{"formula": "FePtSi₂", "sg": "P2₁", "xc": "PBE", "formation enthalpy [eV per atom]": -0.40}
{"formula": "CsCl-type LiPd", "xc": "PBEsol", "formation enthalpy [eV per atom]": -0.36}
{"formula": "Si₆Ge₃CSn₂", "sg": "Cm", "xc": "PET-OMat-S (machine-learned potential)", "formation enthalpy [eV per atom]": 0.26}
{"formula": "Hf₂TiGeO₈", "sg": "Pmmm", "xc": "MACE-MPA-0 (machine-learned potential)", "formation enthalpy [eV per atom]": -3.04}
{"formula": "ordered CrMo₀.₇₅W₀.₂₅N₂", "sg": "P3̄m1", "xc": "PET-OMat-S (machine-learned potential)", "formation enthalpy [eV per atom]": -0.49}
{"formula": "TiOBr", "sg": "Pmmn", "xc": "SevenNet-0 (machine-learned potential)", "remark": "doubtful: it includes the strain energy of another functional's geometry", "formation enthalpy [eV per atom]": -2.21}
{"formula": "ordered Mg₀.₂₅Zn₀.₇₅O", "sg": "Cm", "xc": "PBE", "formation enthalpy [eV per atom]": -1.72}
{"formula": "β-Sn₃N₄", "xc": "SevenNet-0 (machine-learned potential)", "formation enthalpy [eV per atom]": 0.24}
{"formula": "WVS₄", "sg": "Pmmn", "case": "nanosheet, layer count 1", "xc": "r²SCAN", "remark": "doubtful: it includes the strain energy of another functional's geometry", "formation enthalpy [eV per atom]": -0.95}
{"formula": "GeSe₂", "sg": "Fdd2", "xc": "PBEsol", "formation enthalpy [eV per atom]": -0.22, "experiment": "GeSe2 (P21/c): formation enthalpy -102 kJ/mol (by combustion calorimetry in fluorine)"}
{"formula": "BaSrFe4P3Br3", "sg": "Amm2", "xc": "LDA", "remark": "doubtful: it includes the strain energy of another functional's geometry", "formation enthalpy [eV per atom]": -0.71}
{"formula": "In3Ga3Se2Te4", "sg": "Cm", "xc": "LDA", "remark": "doubtful: it includes the strain energy of another functional's geometry", "formation enthalpy [eV per atom]": -0.36}
{"formula": "CuAgBr2", "sg": "R3m", "xc": "PET-OMat-S (machine-learned potential)", "formation enthalpy [eV per atom]": -0.39}
{"formula": "Mn₂Fe₃Ni₇", "sg": "Fmmm", "xc": "r2SCAN+rVV10", "remark": "doubtful: it includes the strain energy of another functional's geometry", "formation enthalpy [eV per atom]": -0.13}
{"formula": "Al₄In₂PAs₅", "sg": "Pm", "xc": "PBE+D3(BJ)", "remark": "doubtful: it includes the strain energy of another functional's geometry", "formation enthalpy [eV per atom]": -0.34}
{"formula": "4H-SiC", "xc": "MACE-MPA-0 (machine-learned potential)", "formation enthalpy [eV per atom]": -0.28, "experiment": "formation enthalpy -66.6 kJ/mol (4H)"}